Calculated properties

Within HSEsol, GaB₅P₆ (P3m1, no. 156) (+3% (101̄0) biaxial strain) is found to have a calculated bandgap energy of 0.0 eV.

wurtzite lithium bromide (at 1.5 gigapascals) was studied in HSE06@PBE, where its calculated bandgap energy equals 6.2 eV. Measurements on LiBr (NaCl structure, Fm-3m) at ambient pressure find a band gap of 7.6 eV.

Within PBEsol, Cu4ZrSnTe6 (Cm) is found to have a calculated bandgap energy of 0.0 eV.

Within HSE06, LiYbSe₂ (R3̄m, no. 166) (remark: 4f levels left out) is found to have a calculated bandgap energy of 2.5 eV.

Within DSH, Na₃TeF (Pm3̄m, no. 221) (+1.5% equibiaxial strain in (001), other strain components zero) is found to have a calculated bandgap energy of 3.7 eV.

β-SrSi2 (I41/amd) was studied in HSE06, where its calculated bandgap energy equals 0.0 eV. In experiments on SrSi2 (P4332), the band gap is 0.04 eV (polycrystal, electrical transport).

Cu₃AgCd₂Si₂S₈ (C2, no. 5) was studied in r2SCANh, where its calculated bandgap energy equals 2.0 eV.

Within HSE06, Sc₃NiZn₂ (P3̄m1, no. 164) (at 6 gigapascals) is found to have a calculated bandgap energy of 0.0 eV.

ScInSe₃ (P2/m, no. 10) was studied in r2SCAN, where its calculated bandgap energy equals 0.4 eV.

HfZrV₂Se₈ (P2/m, no. 10) was studied in v2-sregTM, where its calculated bandgap energy equals 0.0 eV.

Within WC, PbHgSSe (P3m1) is found to have a calculated bandgap energy of 0.4 eV.

Within HSE06, Ba₂Ca₂ZnCd (Amm2, no. 38) is found to have a calculated bandgap energy of 0.0 eV.

MgAg₂SiTe₄ (I4̄2m, no. 121) was studied in M08-SO, where its calculated bandgap energy equals 3.0 eV.

Within HSE06, Na₂MoF₆ (P3̄1m, no. 162) (+0.75% (101̄0) biaxial strain) is found to have a calculated bandgap energy of 2.3 eV.

Within r2SCAN+rVV10, NaLaTi2O6 (P4/mmm) (-2% biaxial strain in the (100) plane) is found to have a calculated bandgap energy of 2.4 eV.

Within r2SCAN, InCdGaF6 (P312) is found to have a calculated bandgap energy of 2.8 eV.

MoPt₂Se₅Te (Cm, no. 8) (uniaxial [010] strain of -0.75%) was studied in optPBE-vdW, where its calculated bandgap energy equals 0.2 eV.

Within HSE06, KBaAs (P6̄2m, no. 189) (same cell size and shape as KBaSb) is found to have a calculated bandgap energy of 0.8 eV.

Within LDA, Ga₅Te₆ (C2/m, no. 12) is found to have a calculated bandgap energy of 0.0 eV.

Within HSEsol, Y₂Ni₄In₃ (P3̄m1, no. 164) is found to have a calculated bandgap energy of 0.0 eV.

Within HSE06, SrSi₆ (P4/mmm, no. 123) is found to have a calculated bandgap energy of 0.0 eV.

GaVSe4 (P-1) was studied in PBEsol, where its calculated bandgap energy equals 0.0 eV.

PbCd₃SeTe₃ (Pmm2, no. 25) (-0.5% (001) biaxial strain) was studied in HSE06, where its calculated bandgap energy equals 1.7 eV.

Within HSE06, CuPTe3 (Cmc21) is found to have a calculated bandgap energy of 0.0 eV.

In₂AlSb₃ (Cm, no. 8) was studied in mBJ, where its calculated bandgap energy equals 0.9 eV.

Ni₂AuAl₄ (R3̄m, no. 166) was studied in HSE06, where its calculated bandgap energy equals 0.0 eV.

Within HISS, Mn₂AlIn (P4/mmm, no. 123) is found to have a calculated bandgap energy of 0.0 eV.

C₆H₁₄N₂O₁₀ (P1̄, no. 2) was studied in r2SCAN+D3(BJ), where its calculated bandgap energy equals 2.9 eV.

FeSe (iron selenide) (P6₃/mmc, no. 194) was studied in MN15-L, where its calculated bandgap energy equals 0.0 eV.

Within r2SCAN, Ba₃Mg₆Pt₃Ag₂Au (Fmm2, no. 42) (-3% (010) biaxial strain) is found to have a calculated bandgap energy of 0.0 eV.

Within HLE17, CO₂ (carbon dioxide) (Pa3̄, no. 205) (uniaxial [110] strain of +1.5%) is found to have a calculated bandgap energy of 8.4 eV.

Within HSE06, La2Ru2GaSi (P4mm) (on the lattice of La2Ru2SnSi) is found to have a calculated bandgap energy of 0.0 eV.